First-principles data

Task: estimate the r2SCAN result for the (211) surface of CaLa2Te4 in I-42d (remark: perhaps lowered by a distortion).
Answer: surface energy 0.5 J/m2

Task: estimate the r2SCAN result for Co₂N₅TaZr₂ in Cm.
Answer: calculated band gap 0.5 eV

Q: What does r2SCAN+rVV10 give for OS₃V₂ in Pm (remark: the magnetic order is undecided)?
A: The largest atomic moment is 0.96 μB, the magnetisation is 0.00 T, the size of the spin polarisation at Fermi level is 0.00 % and the lead of parallel spins over the best other order is -2 meV per magnetic atom.

Task: estimate the r2SCAN+rVV10 result for Ag₄Se in P2₁/m.
Answer: net moment 0.0 μB/atom

Task: estimate the r2SCAN+rVV10 result for a (100) slab of AsCsK₂ in Fm3̄m (remark: may be polar).
Answer: surface energy 0.6 J/m2

Task: estimate the r2SCAN result for Co₂Mo₅N₈ in P2/m.
Answer: shear modulus 161 GPa and Young's modulus 405 GPa

Q: What does r2SCAN give for Nb₂O₅Ru in Cmcm?
A: The net moment is 0.0 μB/atom.

Task: estimate the r2SCAN result for a (0001) slab of BaNi₉ in P3̄.
Answer: work function 2.7 eV

Q: What does a Pourbaix diagram (r2SCAN, with tabulated energies of ions and oxides) give for NiPdSi in P4/nmm (pH: 1)?
A: The driving force to decompose in water at pH 1 and 0.7 V is 2.35 eV per atom, the share of its atoms other than O and H that dissolve or leave as gas at pH 1 and 0.7 V is 67 % and the volume of the solids with oxygen that it turns into at pH 1 and 0.7 V, over its own is 0.0.

Q: What does r2SCAN give for Ge₄Sn₅ in R3̄m?
A: The net moment is 0.0 μB/atom.

Task: estimate the HSE06 result for As₂Be₄S in P3m1.
Answer: calculated least direct gap 2.67 eV

Task: estimate the r2SCAN+rVV10 result for antiperovskite Mg₃NSb.
Answer: shear modulus 70 GPa and Young's modulus 166 GPa

Task: estimate the r2SCAN+rVV10 result for SnF2 in C2/c (no spin).
Answer: volume 17 Å³/atom
Experiment gives SnF2 (P212121) a volume of 18.11 Å³/atom (diffraction).

Task: estimate the r2SCAN result for Al₃MnTi₄ in P4/mmm (spin-restricted).
Answer: volume 15 Å³/atom

Task: estimate the r2SCAN result for LaO₄Os in P2₁/c.
Answer: density 8.22 g/cm³, energy above competing phases 3 meV/atom and cohesive energy 6.20 eV/atom

Task: estimate the r2SCAN result for FeAl2Si2 in C2/m.
Answer: largest atomic moment 0.93 μB, magnetisation 0.00 T, size of the spin polarisation at Fermi level 0.00 % and lead of parallel spins over the best other order -11 meV per magnetic atom

Task: estimate the r2SCAN+U result for MgNiO₄Zr in P4/nmm.
Answer: density 5.27 g/cm³ and energy above competing phases 172 meV/atom

Task: estimate the r2SCAN result for SrSc2O4 in P21/m.
Answer: energy of formation -3.6 eV/atom

Task: estimate the r2SCAN result for IrBeAl in I4mm.
Answer: bulk modulus 203 GPa

Task: estimate the r2SCAN result for Ge₃Nb₇ in P2₁/m.
Answer: volume 17 Å³/atom

Q: What does r2SCAN give for RbSmGaH7 in P-1?
A: The energy of formation is -0.4 eV/atom.

Task: estimate the r2SCAN+rVV10 result for Ni2Se3 in Pmmn.
Answer: net moment 0.0 μB/atom

Task: estimate the r2SCAN result for CuN₄Sc₂Ta in Pbcn.
Answer: net moment 0.0 μB/atom

Task: estimate the r2SCAN+rVV10 result for Br₂Fe₂S in C2/m.
Answer: density 4.58 g/cm³, energy above competing phases 41 meV/atom, cohesive energy 3.77 eV/atom and states at Fermi level 0.34 per eV per atom

Q: What does r2SCAN give for SiY₄Zr in Cmcm?
A: The density is 4.68 g/cm³, the energy above competing phases is 51 meV/atom, the cohesive energy is 4.80 eV/atom and the states at Fermi level is 0.86 per eV per atom.

Task: estimate the r2SCAN result for CaSn₂Zn in R3m.
Answer: volume 27 Å³/atom

Task: estimate the r2SCAN result for Ge₈Li₁₉RhSc₄ in F4̄3m (spin-restricted).
Answer: energy of formation -0.5 eV/atom

Q: What does r2SCAN+rVV10 give for Pd₂S in P2₁2₁2?
A: The density is 8.13 g/cm³, the energy above competing phases is 49 meV/atom, the cohesive energy is 4.28 eV/atom and the states at Fermi level is 0.31 per eV per atom.

Q: What does r2SCAN give for ZnSiN₂ (zinc silicon nitride) in P4₁2₁2?
A: The bulk modulus is 209 GPa.

Task: estimate the r2SCAN result for Ca₂MgS₃ in Pnma.
Answer: energy of formation -2.0 eV/atom

Task: estimate the r2SCAN result for Al₂B₂Mn₃Re₃Y₂ in Cm.
Answer: bulk modulus 132 GPa

Task: estimate the r2SCAN+U result for CdFe₂O₆Sn in Pbcm.
Answer: volume 12 Å³/atom